Calculated properties

According to HSE06+D3, C3H3BrN2O3 in P21/m has a mean atomic volume of 12.3 Å³/atom. According to PET-MAD-S 1.6 (machine-learned potential), γ-CsPbI₃ in #62 has a mean atomic volume of 46.1 Å³/atom. As measured, it has a volume of 47.46 Å³/atom (295 K, diffraction). At the SevenNet-l3i5 (machine-learned potential) level, Cr₅Sn in #65 shows a mean atomic volume of 13.1 Å³/atom. According to PET-OMat-S (machine-learned potential), CdGaSbSe in #160 has a mean atomic volume of 30.0 Å³/atom. At the DFT-r2SCAN level, B2 YSb shows a mean atomic volume of 27.5 Å³/atom. When YSb (Fm-3m) is measured, the volume is 29.28 Å³/atom (diffraction). At the r2SCAN+D3(BJ) level, TiPt₂S₅Se in #8 (+1.5% uniaxial strain parallel to [100]) shows a mean atomic volume of 19.5 Å³/atom. According to DFT-PBEsol, Cu₂SiTe₃ in #9 has a mean atomic volume of 25.6 Å³/atom. According to DFT-r2SCAN, Ni₄Cu₅Sn₃ in #156 has a mean atomic volume of 13.3 Å³/atom. At the DFT-r2SCAN level, ordered In₀.₅Ga₀.₅BAs₂ in #1 (biaxial ε∥ = +1.5%, (001) plane) shows a mean atomic volume of 19.5 Å³/atom. According to SevenNet-0 (machine-learned potential), Hf₄C₂AsSe in #187 (biaxial ε∥ = -1.5%, (0001) plane) has a mean atomic volume of 15.7 Å³/atom. According to r2SCAN+D3(BJ), C22F14 in C2/m has a mean atomic volume of 12.1 Å³/atom. As measured, it has a volume of 12.50 Å³/atom (diffraction). At the DFT-r2SCAN level, V2Cu in Fmmm (+1.6% biaxial strain in the (001) plane) shows a mean atomic volume of 12.9 Å³/atom. According to DFT-PBEsol, NiPd₂Co in #139 has a mean atomic volume of 12.6 Å³/atom. At the DFT-r2SCAN level, Hf2TiSiO8 in P2/m shows a mean atomic volume of 10.8 Å³/atom. According to HISS, La2TaN3O in Immm has a mean atomic volume of 14.6 Å³/atom. According to r2SCAN+D3(BJ), C₄H₄TlI₃N₂ in #2 (-0.75% uniaxial strain parallel to [010]) has a mean atomic volume of 20.7 Å³/atom. At the DFT-r2SCAN level, BaAuN in #15 shows a mean atomic volume of 23.0 Å³/atom. According to SevenNet-l3i5+D3(BJ) (machine-learned potential), Mg4ZnSeTe4 in Cm (+2.25% biaxial strain in the (001) plane) has a mean atomic volume of 31.1 Å³/atom. According to rev-vdW-DF2, α-GeSe (-0.75% uniaxial strain parallel to [010]) has a mean atomic volume of 23.6 Å³/atom. Measurements on unstrained GeSe (Pnma) find a volume of 22.57 Å³/atom (diffraction). According to DFT-HSE06, ordered BeGe₀.₅Si₀.₅As₂ in #82 has a mean atomic volume of 19.2 Å³/atom. According to PET-OMat-S+D3(BJ) (machine-learned potential), C₂₀H₁₀N₂ in #2 has a mean atomic volume of 9.7 Å³/atom. As measured, C20H10N2 (P-1) has a volume of 10.24 Å³/atom (100 K, diffraction). According to DFT-HSE06, Mg₂Pb₃Se₃S₂ in #44 (-0.75% uniaxial strain parallel to [100]) has a mean atomic volume of 24.8 Å³/atom. According to PET-OMat-S (machine-learned potential), K₂PbCl₄ in #12 has a mean atomic volume of 33.0 Å³/atom. At the DFT-PBEsol level, La₅KS₈ in #82 shows a mean atomic volume of 23.3 Å³/atom.